tetragonal O1 Po1 Sr2 (P4/nmm, no. 129), +4.5% shear deformation between [001] and [110] / r²SCAN (remark: without LO-TO splitting) / ω_max(Γ) 383 cm^-1
orthorhombic iron diantimonide (Pnnm, no. 58) / PBEsol (remark: without LO-TO splitting) / ω_max(Γ) 291 cm^-1 [experiment: highest zone-centre phonon = 269.1 cm⁻¹ (orthorhombic Pnnm, single crystal, 295 K, infrared reflectance)]
tetragonal C4 Ti4 W1 (I4/m, no. 87) / GFN1-xTB (tight binding) (remark: without LO-TO splitting) / ω_max(Γ) 648 cm^-1
triclinic Ag2 Ba1 Ge1 S1 Se3 (P1, no. 1), uniaxial [100] strain of +2%, laterally clamped / HSE06 (remark: without LO-TO splitting) / ω_max(Γ) 370 cm^-1
monoclinic zirconium molybdate (C2/c, no. 15) / PBEsol (remark: without LO-TO splitting) / ω_max(Γ) 1004 cm^-1
hexagonal In1 Ni6 Sb1 (P-6m2, no. 187) / r²SCAN (remark: without LO-TO splitting) / ω_max(Γ) 268 cm^-1
cubic As1 Nb1 Ru1 (F-43m, no. 216) / LDA (remark: without LO-TO splitting) / ω_max(Γ) 253 cm^-1
In4AlGaP2As4 (Cm) / PBEsol (remark: without LO-TO splitting) / ω_max(Γ) 349 cm^-1
hexagonal Ca1 Ge1 In1 Rh3 (P-6m2, no. 187) / PET-OMAD-S (machine-learned potential) (remark: without LO-TO splitting) / ω_max(Γ) 274 cm^-1
trigonal ordered Mg0.25Cd0.75Se (P3m1, no. 156) / PBEsol (remark: without LO-TO splitting) / ω_max(Γ) 286 cm^-1
orthorhombic C1 N1 Zr4 (Cmmm, no. 65), (010)-plane biaxial strain: +2%, cell clamped out of plane / PET-OMAD-S (machine-learned potential) (remark: without LO-TO splitting) / ω_max(Γ) 597 cm^-1
Ca2Rh3Cd (R-3m) / r²SCAN (remark: without LO-TO splitting) / ω_max(Γ) 250 cm^-1
Ag2In (Cmcm), -0.75% biaxial strain in the (001) plane / SevenNet-0 (machine-learned potential) (remark: without LO-TO splitting) / ω_max(Γ) 128 cm^-1
cubic magnesium peroxide / HSE06 (remark: without LO-TO splitting) / ω_max(Γ) 982 cm^-1
hexagonal titanium (P6/mmm, no. 191) / PET-MAD-S 1.6 (machine-learned potential) (remark: without LO-TO splitting) / ω_max(Γ) 217 cm^-1
tetragonal ordered LiCl0.5I0.5 (I-42d, no. 122), (001)-plane biaxial strain: +3%, cell clamped out of plane / r²SCAN (remark: without LO-TO splitting) / ω_max(Γ) 351 cm^-1